Calculated properties

- IrSn2 (Fm-3m): PBE calculated energy gap 0.0 eV; vs experiment: band gap = 0 eV (a metal, no gap)
- MgAl2O4 spinel (Fd-3m), -3% uniaxial strain along [001]: PBEsol+D3 calculated energy gap 5.3 eV
- zinc-blende Si0.5Ge0.5: LDA calculated energy gap 0.5 eV; vs experiment: Si0.5Ge0.5 (alloy, amorphous): optical gap = 1.43 eV (film, hydrogenated a-Si,Ge:H, about 50 at.% Ge, magnetron sputtered, Tauc plot)
- zinc-blende ZnS (F-43m), +1% uniaxial strain along [111], other dimensions held: GW (G0W0@PBE) calculated energy gap 3.3 eV; vs experiment: unstrained ZnS (cubic, F-43m): band gap = 3.8 eV (single crystal)
- K2Te (Fm-3m), +1% uniaxial strain along [001]: PBEsol calculated energy gap 2.2 eV
- Janus SnSSe (P3m1, No. 156): HSE06 calculated energy gap 1.5 eV; vs experiment: SnSSe (alloy, P-3m1): band gap = 1.59 eV (nanostructure, diffuse reflectance)
- cubic perovskite MgKH3: HSE06 calculated energy gap 3.6 eV
- beta-GaN: GW (G0W0@PBEsol) calculated energy gap 2.9 eV; vs experiment: band gap = 3.23 eV (zincblende, 298 K)
- zinc-blende ZnSe (F-43m): HSE06 calculated energy gap 2.5 eV; vs experiment: band gap = 2.58 eV (298 K)
- calcium oxide (CaO), pressurized to 16 GPa: PBEsol calculated energy gap 3.5 eV; vs experiment: CaO (Fm-3m) at ambient pressure: band gap = 6.9 eV (direct, from optical data)
- L12 Pt3Y, biaxially strained by -1% in the (001) plane: r2SCAN calculated energy gap 0.0 eV
- TiRhAl2 intermetallic (P-6m2, No. 187), in the TiAgAl2 lattice: PBEsol calculated energy gap 0.0 eV
- Al2PN (P-4m2, No. 115): PBEsol calculated energy gap 0.0 eV
- ordered BaMo0.5W0.5O4 (I-4, No. 82): LDA calculated energy gap 4.1 eV
- MgCu2-type Rh2Ba, in the SrRh2 lattice: LDA calculated energy gap 0.0 eV; vs experiment: unstrained Rh2Ba (C15, Fd-3m): band gap = 0 eV (a metal, no gap)
- rock-salt YN (Fm-3m): PBEsol (remark: doubtful: the gap is so narrow that the bands may be crossed or inverted) calculated energy gap 0.1 eV; vs experiment: band gap = 1.5 eV
- rubidium platinum carbide (Rb2PtC2) (P-3m1, No. 164): HSE06 calculated energy gap 1.7 eV
- ferroelectric LiTaO3 (R3c): HSE06@PBE calculated energy gap 5.7 eV; vs experiment: band gap = 4.64 eV (optical absorption edge)
- strontium magnesium antimonide (SrMg2Sb2) (P-3m1, No. 164), in the CaMg2Sb2 lattice: HSE06@PBE calculated energy gap 1.2 eV
- 2H-SnS2 (P-3m1): r2SCAN+D3(BJ) calculated energy gap 1.5 eV; vs experiment: band gap = 2.25 eV (2H polytype, hexagonal layered, single crystal, 300 K, FTIR optical absorption)
- moissanite-6H (SiC), -0.8% uniaxial deformation along [0001]: PBE0@PBE calculated energy gap 3.5 eV; vs experiment: unstrained SiC (6H, P63mc): band gap = 3.0 eV (298 K)
- delafossite AgInO2 (R-3m): HSE06@PBE calculated energy gap 1.5 eV; vs experiment: band gap = 1.9 eV (α, delafossite)
- gallium arsenide (GaAs), biaxially strained by +1.5% in the (001) plane: GW (G0W0@PBE) calculated energy gap 1.1 eV; vs experiment: unstrained GaAs (cubic, F-43m): band gap = 1.42 eV (direct)
- In3NP2 (P3m1, No. 156): B3LYP calculated energy gap 0.4 eV
- antifluorite Li2Te: LDA+SOC calculated energy gap 2.0 eV
- BN (F-43m): GW (G0W0@PBE) calculated energy gap 6.1 eV; vs experiment: band gap = 6.4 eV (zincblende, 300 K)
- HfSiC2 (R3m, No. 160), +2% uniaxial deformation along [0001], cell otherwise fixed: HSE06@PBE calculated energy gap 2.0 eV
- lithium gallium sulfide (LiGaS2) (I-42d, No. 122): PBE0 calculated energy gap 5.0 eV; vs experiment: LiGaS2 (Pna21): band gap = 4.15 eV
- lanthanum gold germanide (LaAuGe) (P6_3mc, No. 186), biaxially strained by +0.75% in the (0001) plane: LDA calculated energy gap 0.0 eV
- rutile SnO2, pressurized to 6 GPa: HSE06 calculated energy gap 3.0 eV; vs experiment: SnO2 (rutile, P42/mnm) at ambient pressure: band gap = 3.5 eV
- antifluorite Na2O, pressurized to 5 GPa: PBE0@PBE calculated energy gap 4.6 eV
- ordered Ga0.5Al0.5N (P3m1, No. 156), biaxially strained by +3% in the (0001) plane: HSE06@PBE calculated energy gap 3.7 eV